Q: What does DFT-r2SCAN give for orthorhombic nickel palladium germanide NiPdGe2 (Pmn2_1)?
A: The D(E) averaged from about 0.2 eV below to about 0.2 eV above EF is 0.267 states/eV per atom.

Task: estimate the PW91 result for the (001) face of cubic Te (tellurium) (Pm-3m) (19.2 Å thick).
Answer: D(E) averaged from about 0.2 eV below to about 0.2 eV above EF 0.624 states/eV per atom

Task: estimate the DFT-r2SCAN result for the (0001) face of hexagonal hafnium antimonide Hf3Sb (P6_3/mmc) (10.3 Å thick).
Answer: D(E) averaged from about 0.2 eV below to about 0.2 eV above EF 0.709 states/eV per atom

Task: estimate the DFT-PBEsol result for the (10-11) face of rhombohedral Au-In-Sn compound Au2In3Sn (R-3m) (4.0 Å thick).
Answer: D(E) averaged from about 0.2 eV below to about 0.2 eV above EF 0.593 states/eV per atom

Q: What does DFT-PBEsol give for rhombohedral platinum palladium silicide PtPdSi4 (R-3m)?
A: The D(E) averaged from about 0.2 eV below to about 0.2 eV above EF is 0.464 states/eV per atom.

Q: What does DFT-PBEsol give for NaFeAs (P4/nmm) (remark: doubtful)?
A: The D(E) averaged from about 0.2 eV below to about 0.2 eV above EF is 0.512 states/eV per atom.

Task: estimate the DFT-PBEsol result for the (110) surface of Si3C (Imm2) (9.7 Å film).
Answer: D(E) averaged from about 0.2 eV below to about 0.2 eV above EF 0.149 states/eV per atom

Task: estimate the DFT-PBEsol result for the (110) surface of IrO2 (P42/mnm) (6.3 Å film).
Answer: D(E) averaged from about 0.2 eV below to about 0.2 eV above EF 0.635 states/eV per atom

Q: What does DFT-PBEsol give for the (010) surface of PdNiSi2 (Pmc21) (11.7 Å film)?
A: The D(E) averaged from about 0.2 eV below to about 0.2 eV above EF is 0.474 states/eV per atom.

Q: What does DFT-r2SCAN give for fluorite-type cobalt disilicide (Fm-3m)?
A: The D(E) averaged from about 0.2 eV below to about 0.2 eV above EF is 0.333 states/eV per atom and the average electron speed at the Fermi level is 7.671 10⁵ m/s.

Task: estimate the rev-vdW-DF2 result for the (010) face of orthorhombic W-Mo compound WMo2 (Fmmm) (11.1 Å thick).
Answer: D(E) averaged from about 0.2 eV below to about 0.2 eV above EF 0.771 states/eV per atom

Q: What does DFT-PBE give for the (010) face of orthorhombic HfZr2CN2 (Imm2) (9.2 Å thick)?
A: The D(E) averaged from about 0.2 eV below to about 0.2 eV above EF is 0.231 states/eV per atom.

Task: estimate the PW91 result for the (110) surface of Fe (Fm-3m) (10.8 Å film) (remark: doubtful).
Answer: D(E) averaged from about 0.2 eV below to about 0.2 eV above EF 1.920 states/eV per atom

Task: estimate the DFT-PBEsol result for a (001) film of AuGa (about 13 Å thick, with Al for the outermost Ga).
Answer: D(E) averaged from about 0.2 eV below to about 0.2 eV above EF 0.343 states/eV per atom

Task: estimate the DFT-PBEsol result for the (010) face of orthorhombic zirconium ruthenium silicide ZrRuSi2 (Pmc2_1) (21.2 Å thick).
Answer: D(E) averaged from about 0.2 eV below to about 0.2 eV above EF 0.598 states/eV per atom

Task: estimate the DFT-PBE result for the (11-20) surface of WTi3C4 (R-3m) (7.7 Å film).
Answer: D(E) averaged from about 0.2 eV below to about 0.2 eV above EF 0.368 states/eV per atom

Q: What does DFT-PBEsol give for a slab model of the (111) surface of Pd (palladium) (thickness ~9 Å, Ag replacing the outermost Pd atoms)?
A: The D(E) averaged from about 0.2 eV below to about 0.2 eV above EF is 0.764 states/eV per atom.

Task: estimate the WC result for the (110) face of full-Heusler LiPd2Ge (4.2 Å thick).
Answer: D(E) averaged from about 0.2 eV below to about 0.2 eV above EF 0.433 states/eV per atom

Task: estimate the DFT-PBE result for rhombohedral Hf5C2N3 (R-3m).
Answer: D(E) averaged from about 0.2 eV below to about 0.2 eV above EF 0.225 states/eV per atom, polycrystalline shear modulus in the Voigt-Reuss-Hill approximation 185.5 GPa, E_VRH 448.2 GPa, C11 500.7 GPa, C12 125.8 GPa and C13 144.7 GPa

Q: What does DFT-PBEsol give for the (10-10) face of hexagonal hafnium nickel antimonide HfNi2Sb (P6_3/mmc) (7.2 Å thick)?
A: The D(E) averaged from about 0.2 eV below to about 0.2 eV above EF is 0.581 states/eV per atom.

Experimentally, CoPt (P4/mmm) has an ordered moment of 1.7 μB (for Co, on a powder).
Task: estimate the WC result for fct CoPt.
Answer: D(E) averaged from about 0.2 eV below to about 0.2 eV above EF 1.151 states/eV per atom, average electron speed at the Fermi level 3.779 10⁵ m/s, electron spin polarization in an energy window around EF -63.76 % and max. atomic spin moment ms 1.925 Bohr magnetons

Q: What does DFT-PBE give for the (010) face of orthorhombic tantalum iridium silicide TaIrSi (Pnma) (7.6 Å thick)?
A: The D(E) averaged from about 0.2 eV below to about 0.2 eV above EF is 0.683 states/eV per atom.

Q: What does DFT-PBEsol give for the (100) face of monoclinic Cr-Fe compound CrFe4 (C2/m) (5.7 Å thick)?
A: The D(E) averaged from about 0.2 eV below to about 0.2 eV above EF is 1.176 states/eV per atom, the electron spin polarization in an energy window around EF is -26.70 % and the max. atomic spin moment ms is 2.471 Bohr magnetons.

Task: estimate the PBE+D3 result for a slab model of the (10-10) surface of gold copper antimonide AuCuSb2 (thickness ~11 Å, In replacing the outermost Sb atoms) (remark: doubtful).
Answer: D(E) averaged from about 0.2 eV below to about 0.2 eV above EF 0.394 states/eV per atom